Simulation summary

Measurements on SnSe (orthorhombic (GeS-type, Pnma)) find an electron affinity of 4.03 eV ((100) face, photoemission plus optical absorption). We ran HSE06@PBE on a freestanding sheet of α-tin monoselenide (layer count 1) (remark: doubtful: the step to a band edge, which was taken from another method's bands, may not hold here) and found that its electron affinity is 3.2 eV.